crystal, symmetry, case, theory, remark, result, measured
HfCoNiSi2, I-4m2, "neutral Ni-on-Co antisite, 25-atom cell, from the pure elements", PET-OMat-S (machine-learned potential), -, energy of formation -0.06 eV, -
3R-niobium disulfide, -, "isolated sheet, 4 layers", DFT-r2SCAN, -, work function φ 6.24 eV, -
VMoO5 (vanadyl molybdate), P4/n, -, vdW-DF-cx, -, mean density of states in a window of roughly ±0.4 eV centred on EF 0.153 states/eV per atom; spin polarization around the Fermi energy 39.29 %; largest atomic spin magnetic moment 0.801 μB, "ordered moment 0.41 μB (for V, 2 K, neutron powder diffraction)"
Pt3SSe5, P31m, "sheet, 2 layers", PET-OMat-S+D3(BJ) (machine-learned potential), -, cleaving energy 0.72 J m-2, -
HfZrO4 (HZO), Cmmm, -, MACE-MPA-0 (machine-learned potential), -, formation enthalpy -3.59 eV atom⁻¹, -
HfSeS, P3m1, "isolated sheet, 4 layers", HSE06@PBE, doubtful, valence band maximum below the vacuum level 6.06 eV, -
YScN2 (010) surface, C2/m, 6.7 Å film, DFT-PBE, -, conduction band minimum below the vacuum level 2.07 eV, -
AlB2-type magnesium diboride (11-20) surface, P6/mmm, 10.6 Å film, PW91, -, calculated VBM–CBM gap 0.00 eV, "bulk MgB2 (P6/mmm): band gap 0 eV (a metal, no gap)"
GeSiO4 (001) surface, P21/c, 4.7 Å film, DFT-r2SCAN, -, valence band maximum below the vacuum level 8.53 eV, -
WMoSe4, Pmma, "sheet, 2 layers", HSE06@PBE, -, conduction band minimum below the vacuum level 3.50 eV, -
chalcopyrite silver indium selenide (110) surface, -, 6.4 Å film, DFT-PBEsol, -, surface energy γ 0.33 J m-2, -
L12 Ni3Fe (111) surface, -, 8.1 Å film, DFT-PBEsol, -, magnetic moment per atom 1.18 μB per atom, -
Ga5NP3As (100) surface, Imm2, 3.8 Å film, PET-OMat-S (machine-learned potential), -, surface energy γ 0.49 J m-2, -
HfMoN2, P-6m2, "Zr_Hf center, 11.1% Zr", DFT-PBEsol, -, mean density of states in a window of roughly ±0.4 eV centred on EF 0.295 states/eV per atom, -
hexagonal sodium phosphide (0001) surface, -, 13.3 Å film, DFT-PBE, -, conduction band minimum below the vacuum level 2.19 eV, -
GaAl2P3 (11-20) surface, P3m1, 7.8 Å film, WC, doubtful: it includes the strain energy of another functional's geometry, surface energy γ 0.93 J m-2, -
HfGeO4, P21/c, -, SCAN, -, electron band mass 0.43 m_0, -
TiIn3O6, R3, -, RPBE, -, largest atomic spin magnetic moment 0.384 μB, -
CdMnSe2, Cm, "H_i[0] center, 32-atom cell", DFT-r2SCAN, -, largest atomic shift in the host crystal 0.312 Å, -
PtAgCu3 (11-20) surface, R3m, 5.5 Å film, DFT-r2SCAN, -, mean density of states in a window of roughly ±0.2 eV centred on EF 0.394 states/eV per atom, -
Hf3CN2 (110) surface, I4/mmm, 6.9 Å film, DFT-PBE, -, work function φ 2.61 eV, -
Ta3CP2, R32, -, DFT-r2SCAN, -, cell volume per atom 14.4 Å3/atom, -
MgZnSSe, R3m, -, MACE-MPA-0 (machine-learned potential), -, formation enthalpy -1.03 eV atom⁻¹, -
Hf2TiS6, C2/m, "isolated sheet, 1 layer", DFT-PBE, -, valence band maximum below the vacuum level 6.35 eV, -
IrNi2Cu, Pmmm, -, DFT-PBEsol, without LO-TO splitting, highest-frequency Γ mode without LO–TO splitting 260 cm^-1, -
AuCrS2, R-3m, "C_i[0] center, 32-atom cell", DFT-r2SCAN, -, total spin magnetic moment of the cell 2 μB; largest atomic spin magnetic moment 2.962 μB, -
SnGe2STe2, Cm, -, PET-MAD-S 1.6 (machine-learned potential), -, cell volume per atom 27.6 Å3/atom, -
MgZnSe2 (110) surface, P4/mmm, 13.6 Å film, DFT-r2SCAN, doubtful, mean density of states in a window of roughly ±0.2 eV centred on EF 0.051 states/eV per atom, -
roquesite (copper indium sulfide), -, "(110) surface plane, 5.9 Å film", MACE-MPA-0+D3(BJ) (machine-learned potential), -, surface energy γ 0.68 J m-2, -
Mo2CuAl5, P4/mmm, "Hg_Al center (next to 6 Al, 2 Cu and 4 Mo), 5% Hg", DFT-r2SCAN, -, mean density of states in a window of roughly ±0.4 eV centred on EF 0.169 states/eV per atom, -
TiVO4 (100) surface, Cmmm, 9.7 Å film, DFT-PBE, doubtful: it includes the strain energy of another functional's geometry, surface energy γ 0.61 J m-2, -
Hf2Zr3N5, Immm, -, DFT-PBEsol, -, a-axis lattice constant 3.200 Å; unit cell dimension b 4.529 Å; c-axis length 16.03 Å; density 10.02 g cm⁻³; average nearest-neighbor distance 2.243 Å; separation of the closest pair of atoms 2.229 Å, -